1. Nb7O8 (space group Cmmm, no. 65), element: Li: r2SCANh mean lithium binding energy at interstitial sites 0.98 eV, average Li intercalation voltage 0.98 V, ΔV/V0 on Li insertion 3.0 %, ΔE vs. competing phases (Li-filled host) 98 meV/atom, theoretical bandgap of the Li-filled structure 0.00 eV
2. MnNiGa (space group I4mm): r2SCAN mass density 7.78 g/cm3, formation energy ΔEcp relative to the most competing phases 98 meV/atom, cohesive energy of the solid 3.84 eV per atom, N(EF) 0.28 per eV per atom
3. MnV2O4 (space group I41/amd, no. 141): r2SCAN maximum local magnetic moment 3.91 μ_B, magnetic polarization J 0.15 T, energy of the lowest non-ferromagnetic order relative to the ferromagnetic state -48 meV per magnetic atom [measured: MnV2O4 (Fd-3m): ordered moment = 4.2 μB (for Mn, roughly, at 5 K, by neutron diffraction, on a powder); MnV2O4 (spinel, Fd-3m): saturation moment per atom = 0.293 μB (4 K)]
4. WIr12In3B2 (space group P-4m2): r2SCAN magnetic moment 0.0 Bohr magnetons per atom
5. ZrRu2O5 (space group P21/c, no. 14): r2SCAN mass density 6.91 g/cm3, formation energy ΔEcp relative to the most competing phases 119 meV/atom, cohesive energy of the solid 6.02 eV per atom, N(EF) 0.31 per eV per atom
6. ZnMn2SiS5 (space group P21/c, no. 14): r2SCAN+rVV10 maximum local magnetic moment 4.21 μ_B, magnetic polarization J 0.00 T, energy of the lowest non-ferromagnetic order relative to the ferromagnetic state -74 meV per magnetic atom
7. Ti3Co8ZnSi4 (space group Pm-3m, no. 221): r2SCAN bulk modulus K 218 GPa
8. Tc2O3 (space group R-3c), no spin: r2SCAN theoretical VBM–CBM gap 0.0 eV
9. Fe3CoAl4 (space group I4/mmm, no. 139): r2SCAN bulk modulus K 133 GPa
10. Ba3IrO5 (space group C2/m, no. 12): r2SCAN E_form -2.1 eV per atom
11. Tl2MgSnTe4 (space group P2/m, no. 10): r2SCAN+rVV10 E_form -0.5 eV per atom
12. ScSbSe2 (space group C2/m): r2SCAN+rVV10 cell volume per atom 27 Å^3/atom
13. Co3Ag3Sb4 (space group Pm, no. 6): r2SCAN+rVV10 mass density 8.86 g/cm3, formation energy ΔEcp relative to the most competing phases 110 meV/atom, cohesive energy of the solid 3.54 eV per atom
14. MnAl2Si (space group P42/mnm, no. 136): r2SCAN E_form -0.2 eV per atom
15. Ti2VO5 (space group Cc, no. 9), transition: Néel: HSE06 fit to orders Néel temperature in the mean-field approximation from a fit to HSE06 energies of magnetic configurations 140 K, θCW (HSE06, fit to magnetic configurations) -119 K, width of the magnon spectrum from mapping HSE06 energies of magnetic orders onto a spin model 28 meV, magnon speed from a fit to HSE06 energies of magnetic configurations 12.1 km s⁻¹
16. AlF (space group P-3): r2SCAN cell volume per atom 13 Å^3/atom